Simulation summary

CdNi4Ga3 (R-3m) by r2SCAN-L (remark: doubtful: it includes the strain energy of another functional's geometry) → enthalpy of formation -0.24 eV atom⁻¹
V6CuTeSe (P-6) by r2SCAN → enthalpy of formation -0.02 eV atom⁻¹
Ag2HgSnS2Te2 (Fmm2) by r2SCAN → enthalpy of formation -0.21 eV atom⁻¹
VFeAs2 (Pmc21) by PBEsol → enthalpy of formation -0.39 eV atom⁻¹
Cu2Cd3Sn (Cmmm) by HSE06 → enthalpy of formation 0.11 eV atom⁻¹
CaNb2O6 (P4/mmm) by SCAN (remark: doubtful: it includes the strain energy of another functional's geometry) → enthalpy of formation -3.14 eV atom⁻¹; vs experimental value: CaNb2O6 (Pbcn): formation enthalpy -2664 kJ/mol, or -3.068 eV/atom (powder, 298.15 K)
Pb3ZnSe2Te2 (Pmm2) by r2SCAN → enthalpy of formation -0.53 eV atom⁻¹
Zr7Cr6 (R-3m) by r2SCAN → enthalpy of formation 0.31 eV atom⁻¹
PtNi7 (Cmmm) by r2SCAN (remark: doubtful: it includes the strain energy of another functional's geometry) → enthalpy of formation -0.04 eV atom⁻¹
BaIn4Sb2 (C2/m) by LDA (remark: doubtful: it includes the strain energy of another functional's geometry) → enthalpy of formation -0.33 eV atom⁻¹
Co3Zn2B2 (Cmmm) by r2SCAN (remark: doubtful) → enthalpy of formation -0.10 eV atom⁻¹
Y2Pd6In (P-3m1) by HSE06 → enthalpy of formation -0.90 eV atom⁻¹
Mn4CoGe (Cmmm) by MACE-MPA-0 (machine-learned potential) → enthalpy of formation -0.10 eV atom⁻¹
Au2Ga2Se3S (Fmm2) by PET-MAD-S 1.6 (machine-learned potential) → enthalpy of formation -0.16 eV atom⁻¹
Ni2Au4Cu3Sn3 (P3m1) by PBEsol → enthalpy of formation 0.00 eV atom⁻¹
C16H4Cl4P4 (P-1) by HSE06+D3(BJ) (remark: doubtful: it includes the strain energy of another functional's geometry) → enthalpy of formation 0.20 eV atom⁻¹
Y2NiZn (P4/mmm) by PBEsol → enthalpy of formation -0.36 eV atom⁻¹
SbGaO3 (Pm-3m) by LDA → enthalpy of formation -1.45 eV atom⁻¹
Cu2HgSiS2Se2 (Fmm2) by HSE06 → enthalpy of formation -0.46 eV atom⁻¹
TaNbV2O6 (R3), spin-polarized, FM by rMS-RPBEl (remark: doubtful: it includes the strain energy of another functional's geometry) → enthalpy of formation -2.16 eV atom⁻¹
ScBiS3 (P-1), P-1 ordering, 58% unlike pairs by PET-OMat-S (machine-learned potential) → enthalpy of formation -1.10 eV atom⁻¹
Nb2SSeTe2 (P3m1), P3m1 ordering, 27% unlike pairs by HSE06+D3(BJ) (remark: doubtful: it includes the strain energy of another functional's geometry) → enthalpy of formation -0.78 eV atom⁻¹
In2Ga2B4AsP7 (P1), P1 ordering, 25% unlike pairs by PET-OMat-S (machine-learned potential) → enthalpy of formation -0.10 eV atom⁻¹
Pb3SrTa2Se9 (P-3m1) by r2SCAN → enthalpy of formation -0.72 eV atom⁻¹
SnSe (Imm2) by RPA@r2SCAN (remark: doubtful: it includes the strain energy of another functional's geometry) → enthalpy of formation -0.40 eV atom⁻¹; vs experimental value: SnSe (Pnma): formation enthalpy -88.6 kJ/mol
RuPt6Ni (P4/mmm) by LDA → enthalpy of formation -0.01 eV atom⁻¹
BaVO2H (P4/mmm) by PBEsol → enthalpy of formation -1.97 eV atom⁻¹
InAlPSb (P21/m) by HSE06 → enthalpy of formation -0.13 eV atom⁻¹
K3AlP2 (C2/c) by SCAN (remark: doubtful: it includes the strain energy of another functional's geometry) → enthalpy of formation -0.47 eV atom⁻¹
BaCoO2H (P4/mmm) by r2SCAN (remark: doubtful) → enthalpy of formation -1.54 eV atom⁻¹
NdNi4Si (Cmmm) by MS-PBEl (remark: doubtful: it includes the strain energy of another functional's geometry) → enthalpy of formation -0.51 eV atom⁻¹
RuGaF6 (R-3) by SevenNet-l3i5 (machine-learned potential) → enthalpy of formation -2.10 eV atom⁻¹